First-principles data

barium magnesium selenide (BaMg3Se4) (space group Pm-3m, no. 221) by DFT (PBEsol) => V/N 25.2 Å3/atom
MgCaSF2 (space group P4mm, no. 99) by PET-MAD-S 1.6 (machine-learned potential) => V/N 16.1 Å3/atom
ZrSiO4 (space group P4/nbm, no. 125) by rigid-ion Morse (force field) => V/N 9.9 Å3/atom; vs experimental value: ZrSiO4 (I41/amd): volume = 10.94 Å³/atom (diffraction)
Si (space group C2/m, no. 12), +3% biaxial strain parallel to (001) by DFT (PBEsol) => V/N 21.6 Å3/atom; vs experimental value: unstrained Si (Fd-3m): volume = 20.02 Å³/atom (298 K, diffraction)
ScZr2Al (space group P4/mmm) by DFT-LDA => V/N 20.1 Å3/atom
Mn8BC3 (space group P422) by DFT (r2SCAN) => V/N 8.4 Å3/atom
Al4N3P (space group Cm, no. 8) by DFT (PBEsol) => V/N 12.5 Å3/atom
cesium rubidium indium bromide (CsRbIn2Br6) (space group Cm, no. 8) by DFT (r2SCAN) => V/N 43.2 Å3/atom